At the MACE-MPA-0 (machine-learned potential) level, BaNi2AsP (space group I4mm) shows a Hill-averaged shear modulus GH of 31.67 GPa, an aggregate Young's modulus Y (VRH) of 82.79 GPa, a single-crystal elastic constant C11 of 140.5 GPa, a single-crystal elastic constant C12 of 24.88 GPa, a single-crystal elastic constant C13 of 56.79 GPa and a single-crystal elastic constant C33 of 89.48 GPa. At the GGA-PBEsol level, GeBiGaSe4 (space group I-4m2) shows an electronic density of states at the Fermi level N(EF) of 0.292 states/eV per atom. According to GGA-PBE, cerium boride (CeB6) (space group Pm-3m) (remark: doubtful) has an average DOS within approximately ±0.2 eV of the Fermi level of 0.767 states/eV per atom and a spin polarisation near the Fermi level of 66.82 %. At the DFT-LDA level, Ag3Cu3Sn2 (space group Pmm2) shows a volume per atom of 15.6 Å3/atom. According to PBEsol+U, CsCl-type GdAg has a volume per atom of 23.5 Å3/atom. When it is measured, the volume is 24.51 Å³/atom (diffraction). At the GGA-PBEsol level, ordered In0.4Ga0.6P (space group R3m) shows a computed bandgap energy of 0.80 eV. In experiments on In0.4Ga0.6P (alloy, F-43m), the band gap is 1.85 eV (approximate; 30-35 nm film made by In ion implantation of GaP(111) and annealing). At the DFT-LDA level, W2Re2SSe7 (space group P3m1) shows a volume per atom of 18.9 Å3/atom. At the optB86b-vdW level, NbWIr6 intermetallic (space group P-6m2) (+2% [0001] uniaxial strain) shows an average DOS within approximately ±0.2 eV of the Fermi level of 0.477 states/eV per atom. According to GGA-PBE, Mn2PI (space group Cm) (-3% uniaxial deformation along [100], cell otherwise fixed) has a maximum local spin moment of 3.682 μ_B, a strain energy of 5.493 meV atom⁻¹ and an applied uniaxial stress (σ > 0 for tension) of -2.583 GPa. According to MACE-MPA-0 (machine-learned potential), Ni3GeSi2 (space group Pmm2) (+2% (001) biaxial strain) has a volume per atom of 12.4 Å3/atom. At the vdW-DF-cx level, ruthenium iridium niobium oxide (RuIr2NbO8) (space group Cmm2) shows an average DOS within approximately ±0.4 eV of the Fermi level of 0.440 states/eV per atom and a maximum local spin moment of 0.000 μ_B. According to GGA-PBEsol, Zr2GeSiO8 (space group I-4) (remark: doubtful) has a CBM effective mass of 1.60 m_0. At the rev-vdW-DF2 level, ZrWSn2S4 (space group P-6m2) shows an a-axis length of 3.344 Å, a c lattice constant of 18.25 Å, a ρ of 6.020 g/cm3, a mean nearest-neighbour distance of 2.526 Å, a min. Zr–1NN distance of 2.549 Å and a distance from zirconium to the furthest atom in its first coordination sphere of 2.549 Å. At the SCAN level, lead tin sulfide (PbSn4S5) (space group I4/mmm) shows a volume per atom of 24.8 Å3/atom. According to GGA-PBEsol, layered perovskite Sr2MoO4 has a volume per atom of 13.8 Å3/atom. At the PET-OMat-S (machine-learned potential) level, MnCoSeTe (space group P3m1) shows a volume per atom of 18.3 Å3/atom. At the GGA-PBEsol level, ZnIn2Te4 (space group I-4) (at 6 GPa) (remark: without LO-TO splitting) shows a highest phonon wavenumber at q = 0 (without LO–TO splitting) of 216 cm-1. Experimentally, ZnIn2Te4 (I-4) at ambient pressure has a highest zone-centre phonon of 171 cm⁻¹ (far-infrared reflectivity). At the PET-OMat-S (machine-learned potential) level, Mn2FeNi5 intermetallic (space group Pmmm) shows a volume per atom of 11.4 Å3/atom. According to MACE-MPA-0 (machine-learned potential), Ag5BiS4 (space group Cmc21) has a softest optical mode frequency at q = 0 (negative if unstable) of 13.46 cm-1. According to GGA-PBEsol, tin tungsten oxide (SnWO5) (space group I4mm) has an a-axis length of 5.300 Å, a c lattice constant of 9.314 Å, a ρ of 4.856 g/cm3 and a mean nearest-neighbour distance of 1.860 Å. According to GGA-PBEsol, PtCuSn2 intermetallic (space group P-3m1) (-1.6% (0001) biaxial strain) has a volume per atom of 18.9 Å3/atom. At the PBE+D3(BJ) level, wurtzite MgO (-2.4% [1-100] uniaxial strain) shows a volume per atom of 12.1 Å3/atom. Experiment gives unstrained MgO (Fm-3m) a volume of 9.34 Å³/atom (296 K, diffraction). At the r2SCAN meta-GGA level, tungsten molybdenum silicide (WMo2Si6) (space group C222) ((010)-plane biaxial strain: +3%, cell clamped out of plane) shows a strain energy of 39.49 meV atom⁻¹ and a mean in-plane stress (negative in compression) of 14.90 GPa. At the LAK level, ZrSi4C3Ge2 (space group R3m) (external pressure of 8 GPa) shows a computed bandgap energy of 0.00 eV. According to GGA-PBEsol, cobalt nickel silicide (Co2NiSi6) (space group Immm) (+0.5% [001] uniaxial strain) has a volume per atom of 12.6 Å3/atom. At the GGA-PBE level, ordered Sc0.25Ga0.75N (space group Pm-3m) (remark: doubtful: the gap is so narrow that the bands may be crossed or inverted) shows a computed smallest direct gap of 0.044 eV. At the SevenNet-0 (machine-learned potential) level, B2 CoAl (+4.5% [111] uniaxial strain) shows a softest optical mode frequency at q = 0 (negative if unstable) of 197.3 cm-1. At the GLLB-SC level, calcium cadmium phosphide (CaCd2P2) (space group P-3m1) shows a hole eff. mass (directional harmonic avg.) of 0.240 m_0. According to PET-OMat-S (machine-learned potential), platinum cobalt iridium silicide (Pt2CoIrSi4) (space group Pm) (remark: without LO-TO splitting) has a highest phonon wavenumber at q = 0 (without LO–TO splitting) of 451 cm-1. According to MACE-MPA-0 (machine-learned potential), zirconium molybdenum nitride (ZrMoN2) (space group P-3m1) (remark: without LO-TO splitting) has a highest phonon wavenumber at q = 0 (without LO–TO splitting) of 478 cm-1. According to BLYP, TiSiO4 (space group F-43m) (external pressure of 2 GPa) has a volume per atom of 21.1 Å3/atom. At the PBE+D3(BJ) level, Cd2PI (space group R3m) (-1.5% biaxial strain in the (0001) plane) shows a volume per atom of 30.5 Å3/atom.